{"compound": "NbRu2Si2Zr", "space_group": "Pm, #6", "system": "under biaxial strain of -1% in the (010) plane", "method": "DFT (r2SCAN)", "V/N [A^3/atom]": 15.2}
{"compound": "ordered Hf0.4Ti0.6C", "space_group": "R-3m, #166", "system": "under biaxial strain of +1% in the (0001) plane", "method": "PET-MAD-S 1.6 (machine-learned potential)", "V/N [A^3/atom]": 11.3}
{"compound": "LaLu2O6Ti", "space_group": "P3m1, #156", "method": "DFT-PBE", "V/N [A^3/atom]": 13.0}
{"compound": "Co10CuNi", "space_group": "P3m1, #156", "method": "PET-OMat-S (machine-learned potential)", "V/N [A^3/atom]": 10.9}
{"compound": "ordered Ge0.375Si0.625", "space_group": "Cmm2, #35", "system": "at 6 GPa", "method": "DFT-PBE", "V/N [A^3/atom]": 20.3}
{"compound": "GeNi3PtSi3", "space_group": "Pm, #6", "system": "under biaxial strain of +3% in the (010) plane", "method": "DFT-PBEsol", "V/N [A^3/atom]": 13.2}
{"compound": "As2Ga7P5", "space_group": "R3m, #160", "method": "SevenNet-0 (machine-learned potential)", "V/N [A^3/atom]": 21.6}
{"compound": "double perovskite strontium magnesium tungstate", "space_group": "I4/m, #87", "method": "SevenNet-l3i5 (machine-learned potential)", "V/N [A^3/atom]": 12.9}
{"compound": "WSb2", "space_group": "Pnnm", "method": "DFT (LDA)", "V/N [A^3/atom]": 22.4}
{"compound": "wurtzite gallium phosphide", "system": "uniaxial [1-100] strain of +0.5%", "experimental value": "unstrained GaP (F-43m): volume 20.24 Å³/atom (diffraction)", "method": "GFN1-xTB (tight binding)", "V/N [A^3/atom]": 22.6}
{"compound": "4H-SiC", "space_group": "P63mc", "experimental value": "SiC (27-layer polytype, R3m): volume 10.34 Å³/atom (diffraction)", "method": "SevenNet-l3i5 (machine-learned potential)", "V/N [A^3/atom]": 10.5}
{"compound": "MgB2TiO6", "space_group": "R-3", "system": "+1.6% biaxial strain in the (11-20) plane", "method": "SevenNet-0 (machine-learned potential)", "V/N [A^3/atom]": 9.6}
{"compound": "RuCoPtSi6", "space_group": "Imm2", "system": "-1% biaxial strain in the (100) plane", "method": "CHGNet 0.3.0 (machine-learned potential)", "remark": "doubtful: it relaxed to a cell whose proportions differ from the given one's by over 8%", "V/N [A^3/atom]": 14.4}
{"compound": "Co2Ag2In3Al3", "space_group": "Pm", "system": "-4.5% biaxial strain in the (001) plane", "method": "vdW-DF-C09", "V/N [A^3/atom]": 17.3}
{"compound": "Co3Pt2Ni3", "space_group": "P-4m2", "method": "rSCAN", "remark": "doubtful", "V/N [A^3/atom]": 12.0}
{"compound": "ordered Sb0.5P1.5AsGa2", "space_group": "R3m, #160", "method": "AM05", "V/N [A^3/atom]": 23.6}